{"formula": "MgFeF₄", "sg": "P-1", "xc": "r2SCAN+U", "volume [Å³/atom]": 11.6}
{"formula": "La₁₂Co₆Ga", "sg": "Im-3", "xc": "r2SCAN meta-GGA", "volume [Å³/atom]": 27.4}
{"formula": "C₉H₅Cl₂NO", "sg": "P2/c", "xc": "r2SCAN+rVV10", "volume [Å³/atom]": 11.3}
{"formula": "LaNiPtSn₂", "sg": "P2₁/m", "xc": "r2SCAN meta-GGA", "volume [Å³/atom]": 21.6}
{"formula": "La₃In₄Si", "sg": "I4/mcm", "xc": "r2SCAN meta-GGA", "volume [Å³/atom]": 28.5}
{"formula": "ilmenite-type manganese metagermanate", "sg": "R-3", "lab value": "MnGeO3 (Pbca): volume = 12.07 Å³/atom (diffraction)", "xc": "r2SCAN+U", "volume [Å³/atom]": 10.5}
{"formula": "C₇H₁₂N₂O₃", "sg": "P-1", "lab value": "volume = 8.86 Å³/atom (173 K, diffraction)", "xc": "r2SCAN+rVV10", "volume [Å³/atom]": 8.3}
{"formula": "BaAs₃", "sg": "P2₁/c", "xc": "r2SCAN+rVV10", "volume [Å³/atom]": 28.5}
{"formula": "Ta₃Ni₅Sb₅", "sg": "C2", "xc": "r2SCAN meta-GGA", "volume [Å³/atom]": 19.5}
{"formula": "tungsten dioxydibromide", "sg": "Cc", "xc": "r2SCAN+rVV10", "volume [Å³/atom]": 22.2}
{"formula": "AgNb₂Te₄", "sg": "Pm", "xc": "r2SCAN+rVV10", "volume [Å³/atom]": 25.9}
{"formula": "La₂Ir₃GaGe₄", "sg": "P-4m2", "xc": "r2SCAN meta-GGA", "volume [Å³/atom]": 19.1}
{"formula": "CsK₂YbCr₂O₈", "sg": "Cm", "xc": "r2SCAN+U", "volume [Å³/atom]": 16.7}
{"formula": "HfMnGe", "sg": "Pnma", "xc": "r2SCAN meta-GGA", "volume [Å³/atom]": 16.5}
{"formula": "Sr₂FeN₂", "sg": "C2/m", "xc": "r2SCAN meta-GGA", "volume [Å³/atom]": 18.3}
{"formula": "La₇As₅P", "sg": "Cmcm", "xc": "r2SCAN+rVV10", "volume [Å³/atom]": 29.9}
{"formula": "MnCo₅Zn₆", "sg": "Immm", "xc": "r2SCAN meta-GGA", "volume [Å³/atom]": 12.4}
{"formula": "K₃SmHo₂Te₆", "sg": "C2/m", "xc": "r2SCAN+rVV10", "volume [Å³/atom]": 35.0}
{"formula": "La₆AgIn₅", "sg": "Cmmm", "xc": "r2SCAN meta-GGA", "volume [Å³/atom]": 30.7}
{"formula": "Mg8Ga2Sn", "sg": "C2/m", "xc": "r2SCAN meta-GGA", "volume [Å³/atom]": 21.3}
{"formula": "C₈H₁₈Br₄Si₂", "sg": "P-1", "lab value": "volume = 12.40 Å³/atom (293 K, diffraction)", "xc": "r2SCAN+rVV10", "volume [Å³/atom]": 12.1}
{"formula": "NbPd₅P", "sg": "P4/mmm", "xc": "r2SCAN meta-GGA", "volume [Å³/atom]": 15.3}
{"formula": "Rb₂Na₂OsO₆", "sg": "C2/m", "xc": "r2SCAN meta-GGA", "volume [Å³/atom]": 16.3}
{"formula": "K4CeAc3S8", "sg": "R-3m", "xc": "r2SCAN+rVV10", "volume [Å³/atom]": 30.0}
{"formula": "C20H11ClN2O3", "sg": "P-1", "xc": "r2SCAN+rVV10", "volume [Å³/atom]": 10.0}
{"formula": "Hf₃CuZn₂", "sg": "P4/mmm", "xc": "r2SCAN meta-GGA", "volume [Å³/atom]": 17.4}
{"formula": "dimorphite (As4S3)", "sg": "Pnma", "lab value": "volume = 26.28 Å³/atom (diffraction)", "xc": "r2SCAN+rVV10", "volume [Å³/atom]": 26.5}
{"formula": "Sn₃P₂Se₆", "sg": "P-3", "xc": "r2SCAN+rVV10", "volume [Å³/atom]": 26.9}
{"formula": "PdPt₄Sb", "sg": "P-1", "xc": "r2SCAN meta-GGA", "volume [Å³/atom]": 16.2}
{"formula": "SrHoInBr₆", "sg": "P-31c", "xc": "r2SCAN+rVV10", "volume [Å³/atom]": 36.6}
{"formula": "SbH₃SO₄F₆", "sg": "P-1", "xc": "r2SCAN+rVV10", "volume [Å³/atom]": 11.5}
{"formula": "Ho₂Co₇B₃", "sg": "P6/mmm", "xc": "r2SCAN meta-GGA", "volume [Å³/atom]": 11.4}